DFT-LDA gives the (010) surface of Ge2BiSbTe5 [Cm] (6.1 Å film) an ionization potential of 4.8 eV.
DFT (PBE) gives a film, in (110) orientation, of silicon disulfide (t ≈ 10 Å, outermost S atoms replaced with O) an ionization potential of 7.5 eV.
DFT (r2SCAN) predicts that a substitutional P impurity in a sheet of carbon (doped with 3.12% phosphorus) has an ionization potential of 4.6 eV.
PBE+D3 predicts that a free-standing 2D crystal of tetragonal barium tetrafluorostannate (1L) has an ionization potential of 5.4 eV.
DFT (PBEsol) gives Sc2In3AlN6 [P2/m, monoclinic] an electron band mass of 0.15 m_e.
DFT-LDA predicts that the neutral K self-interstitial in KCoO2 [Cmme, orthorhombic] (simulation box of 32 atoms) (remark: doubtful) has a total magnetization of the cell of 0.005 μB and a largest atomic spin magnetic moment of 2.143 μB.
DFT-LDA predicts that the (11-20) surface of GaAlN2 [P3m1] (6.3 Å film) has a theoretical min. direct gap of 2.171 eV.
HSE06@PBE predicts that a free-standing 2D crystal of NbMo2ReS8 [Pm, monoclinic] (layer count 2) (remark: doubtful) has a conduction band minimum below the vacuum level of 4.2 eV.
DFT (PBE) predicts that the (001) surface of BaSn [Cmcm] (14.2 Å film) has a surface energy σ of 0.5 J/m².
PBEsol+D3(BJ) gives a Sn atom occupying an Al lattice site in ordered Ga0.5Al0.5P0.5Sb0.5 [R3m, rhombohedral] (1-in-7 replacement) a density of states within about 0.4 eV of the Fermi energy of 0.131 states/eV per atom.
optB88-vdW gives the TiTaC(11-20) surface [P3m1, trigonal] (9.2-Å-thick slab) a work function Φ of 3.6 eV.
DFT (PBE) predicts that a Hf atom occupying a Nb lattice site (site 2 of 2) in TaNb2CN2 [Imm2, orthorhombic] ((001) biaxial strain ε_∥ = +1.5% (ordered-cell indexing), 10% Hf) has a density of states within about 0.4 eV of the Fermi energy of 0.370 states/eV per atom.
DFT (PBE) gives ordered Ba1.5Sr0.5Bi [Immm, orthorhombic] a density of states within about 0.2 eV of the Fermi energy of 0.482 states/eV per atom.
WC gives a Sr atom occupying a Ca lattice site in infinite-layer CaCuO2 (1-in-8 replacement) a density of states within about 0.4 eV of the Fermi energy of 0.206 states/eV per atom.
DFT (PBE) gives ordered Zn0.6Cd0.4S0.8Se0.2 [Cm, monoclinic] an average volume per atom of 23 A^3/atom.
PBE0@PBE gives a sheet of beta-GaS [P63/mmc] (1 layer) a conduction band minimum below the vacuum level of 3.2 eV.
PET-OMat-S (machine-learned potential) predicts that the InGaAlN3(11-20) surface [P3m1, trigonal] (6.6-Å-thick slab) has a surface energy σ of 1.4 J/m².
PET-OMat-S (machine-learned potential) predicts that the (100) surface of TaNbSb2 [Imm2] (9.2 Å film) has a surface energy σ of 1.6 J/m².
DFT (PBE) predicts that a Bi atom occupying a Sb lattice site in skutterudite iron triantimonide (1-in-24 replacement) has a ΔE_sub of 0.4 eV.
PW91 gives the (110) surface of SnGe [F-43m] (4.4 Å film, hydrogen-capped) a conduction band minimum below the vacuum level of 3.6 eV.
In the lab, SrSnO3 (Pnma) shows an optical gap of 3.88 eV (298 K, direct allowed transition, undoped, UV-visible absorption). HSEsol predicts that cubic strontium stannate has a theoretical energy band gap of 3.1 eV.
r2SCAN+rVV10 predicts that Al4P3As [I-42m] (under -0.5% of biaxial strain in the (001) plane) has a theoretical largest spacing between adjacent energy levels near the Fermi level of 1.643 eV and a theoretical HOMO-LUMO energy gap ΔE_HL of 1.643 eV.
DFT (PBEsol) gives the Ti2Co3Al3(11-20) surface [R3m, rhombohedral] (4.1-Å-thick slab) an average nearest-neighbour interatomic distance of 2.409 angstrom, a film thickness (nucleus to nucleus) of 2.897 angstrom and a minimum nearest-neighbour distance of 2.140 angstrom.
In the lab, bulk YN (Fm-3m) shows a smallest direct gap of 1.45 eV (powder, optical absorption edge). DFT (PBEsol) gives the rock-salt yttrium nitride(001) surface [Fm-3m, cubic] (9.7-Å-thick slab) a theoretical min. direct gap of 0.149 eV.
DFT (r2SCAN) gives the neutral Co self-interstitial in V2CoNiSi2 [P-4m2, tetragonal] (simulation box of 24 atoms) a largest atomic spin magnetic moment of 1.450 μB.
DFT (r2SCAN) predicts that a Pb atom occupying a Sn lattice site in Th2Sn3Bi3 [R-3m, rhombohedral] (1-in-12 replacement) has a density of states within about 0.4 eV of the Fermi energy of 0.561 states/eV per atom.
PET-OMAD-S (machine-learned potential) gives TiPtSiGe [Pmn21] a G_Hill of 47.46 GPa, an isotropic Young's modulus in the Voigt–Reuss–Hill (VRH) scheme of 128.4 GPa, a VRH Poisson's ratio of 0.353, a longitudinal acoustic velocity (polycrystalline average) of 4.788 km s⁻¹, a transverse wave speed c_T in a polycrystalline solid of 2.282 km s⁻¹ and a θ_D from the mean sound velocity of 305.5 K.
DFT (PBE) predicts that the ordered PbS0.75Te0.25(100) surface [C2/m, monoclinic] (7.1-Å-thick slab) has an average nearest-neighbour interatomic distance of 2.775 angstrom, a film thickness (nucleus to nucleus) of 6.436 angstrom and a minimum nearest-neighbour distance of 2.550 angstrom.
DFT (PBE) gives a film, in (010) orientation, of MgZn2O3 (t_film ≈ 15 Å, surface ∥ parent {110}_cubic, outermost Zn → Co) a largest atomic spin magnetic moment of 2.235 μB.
PBE+D3(BJ) predicts that a neutral O vacancy (site 1 of 4) in ordered Cd0.25Zn0.75O [P3m1, trigonal] (supercell size: 32 atoms, reference: pure elements) (remark: doubtful: it includes the strain energy of another functional's geometry) has an E_f of 3.5 eV.
PET-MAD-S 1.6 (machine-learned potential) predicts that Rb4HCl3 [P4/mmm, tetragonal] has an average volume per atom of 35 A^3/atom.
DFT (PBEsol) predicts that Mn3Fe3GaP [P-4m2, tetragonal] has an a of 3.549 angstrom, a c of 7.098 angstrom, a ρ of 8.041 g/cc, an average nearest-neighbour interatomic distance of 2.470 angstrom and an average bond length from P to its 12 closest atoms of 2.476 angstrom.